DFT results

| Formula | Space group | System | measured | Method | Remark | Result |
|---|---|---|---|---|---|---|
| Hg1 Te1 | P42/mnm | (001) biaxial strain, ε∥ = +1.5%, ε⊥ = 0 | Hg1 Te1 (zinc blende, F-43m): highest zone-centre phonon = 116 cm⁻¹ (film, 1.5 K, resonant Raman scattering) | Stillinger-Weber (force field) | without LO-TO splitting | highest Γ-point phonon frequency 196 cm⁻¹ |
| Al3 Pd1 Zr2 | R-3m | -1.5% uniaxial deformation along [1-100] | - | r2SCAN | - | theoretical energy gap 0.00 eV |
| Cs1 F3 Li2 | Immm | - | - | PET-MAD-S 1.6 (machine-learned potential) | - | softest optical mode frequency at q = 0 (negative if unstable) 103.9 cm⁻¹ |
| Ag3 F1 O4 Te1 | P-43m | - | - | HISS | - | average volume per atom 16.1 Å³ per atom |
| Fe2Co2NiPt3 | Fmmm | - | - | PBEsol+DMFT | - | long-time d-shell moment in the paramagnet (maximum over sites) 2.637 Bohr magnetons; max. d-shell μ_inst 2.854 Bohr magnetons |
| O1 Rb2 Se2 Zn2 | C2/m | +2% uniaxial deformation along [100] | - | r2SCAN | - | softest optical mode frequency at q = 0 (negative if unstable) 68.61 cm⁻¹; average electronic part of the relative permittivity 4.363; polarization-averaged long-wavelength refractive index 2.089 |
| Sb1 Sc1 Se1 Te2 | C2/m | - | - | PET-MAD-S 1.6+D3(BJ) (machine-learned potential) | - | average volume per atom 29.8 Å³ per atom |
| Ag2 Cl6 Pb1 Sn1 | R3 | - | - | PBE0 | - | theoretical energy gap 4.76 eV |
| Cu1 Ta2 W2 | C2/m | - | - | r2SCAN | without LO-TO splitting | highest Γ-point phonon frequency 183 cm⁻¹ |
| Br1 La1 O4 Sb2 | P4/mmm | - | - | PBEsol | - | directionally averaged hole effective mass (harmonic mean) 0.704 m_e; G_VRH 37.19 GPa; Young's modulus E in the Hill approximation 95.39 GPa; stiffness matrix element C11 168.1 GPa; stiffness matrix element C12 79.73 GPa |
| Ag1 B2 Cu1 S4 | I-4 | - | - | PET-OMat-S+D3(BJ) (machine-learned potential) | - | softest optical mode frequency at q = 0 (negative if unstable) 62.00 cm⁻¹ |
| ordered AgBr0.2I0.8 | I4/mmm | (110) biaxial strain, ε = +2% | - | AM05 | - | average volume per atom 27.7 Å³ per atom |
| Ca1 La1 S2 | P4/mmm | - | - | r2SCAN | - | cell length a 4.104 Å; c-axis lattice parameter 5.816 Å; density 4.120 g/cm³; average nearest-neighbour interatomic distance 2.902 Å |
| N5 Ti2 W3 | P-6m2 | - | - | PET-MAD-S 1.6 (machine-learned potential) | - | formation energy per atom -0.99 eV atom⁻¹ |
| Al1 Ga1 In1 Sc1 | Pmmm | - | - | PET-MAD-S 1.6 (machine-learned potential) | - | average volume per atom 18.8 Å³ per atom |
| Co2 Cu3 Ni1 Sn6 | R-3 | under 4 GPa pressure | - | PBEsol | - | softest optical mode frequency at q = 0 (negative if unstable) 82.48 cm⁻¹ |
| ordered Mg1.5Cd1.5Pt2Au | I4/mmm | - | - | rev-vdW-DF2 | doubtful: it includes the strain energy of another functional's geometry | mixing energy relative to Mg3Pt2Au and Cd3Pt2Au in the P4/mmm structure -2.174 meV/atom |
| Se2 Zr1 | R-3m | (0001) biaxial strain, ε = -0.75% | - | optB88-vdW | - | average volume per atom 26.2 Å³ per atom |
| Al7 Ca2 Cd1 | P4mm | - | - | HSE06 | - | average volume per atom 21.5 Å³ per atom |
| Bi1 N3 Nb3 Ta1 | Cm | - | - | HSE06 | - | near-Fermi-level density of states (DOS, window half-width ≈ 0.2 eV) 0.243 states/eV per atom |
| ordered PbCdS1.5Te0.5 | Pm | +4.5% uniaxial deformation along [010] | - | PBEsol | - | theoretical minimum direct band gap 1.393 eV |
| Ru1 Ta2 W2 | P-1 | - | - | r2SCAN | - | theoretical energy gap 0.00 eV |
| ordered CdS0.8Se0.2 | R3m | under 4 GPa pressure | - | PBEsol | - | softest optical mode frequency at q = 0 (negative if unstable) 21.17 cm⁻¹ |
| ordered In0.6Ga0.4Bi | R3m | in the In3Ga2Sb5 lattice | - | r2SCAN | - | average nearest-neighbour interatomic distance 2.746 Å; average distance from the Bi site to its 4 nearest neighbors 2.771 Å |
| Al4 As1 In2 P3 Sb2 | C2 | - | - | PBEsol | - | formation energy per atom -0.27 eV atom⁻¹ |
| Ca1 O7 Sn2 Zr1 | C2 | - | - | rigid-ion Morse (force field) | without LO-TO splitting | highest Γ-point phonon frequency 887 cm⁻¹ |
| Al1 Mn1 Pt1 Rh1 | F-43m | in the MnCoPtAl lattice | - | r2SCAN | - | average nearest-neighbour interatomic distance 2.580 Å; average distance from the Rh site to its 8 nearest neighbors 2.580 Å |
| Al5PAs2Sb2 | Imm2 | - | - | HSE06 | - | theoretical minimum direct band gap 1.604 eV |
| La3 Ru1 Zn2 | P4/mmm | - | - | r2SCAN | - | near-Fermi-level density of states (DOS, window half-width ≈ 0.2 eV) 0.993 states/eV per atom |
| B31 NiSi | - | +1% uniaxial deformation along [100] | - | HSE06 | - | near-Fermi-level density of states (DOS, window half-width ≈ 0.2 eV) 0.214 states/eV per atom; strain energy 0.643 meV/atom; uniaxial stress (tension positive) 1.204 GPa |
| BaFeRhP2 | I-4m2 | - | - | r2SCAN | - | average volume per atom 18.9 Å³ per atom |
| Br5 Cs2 Mo1 O1 | I4mm | (001) biaxial strain, ε = -3% | - | PBEsol+U | - | net magnetic moment μ 0.11 μB/atom |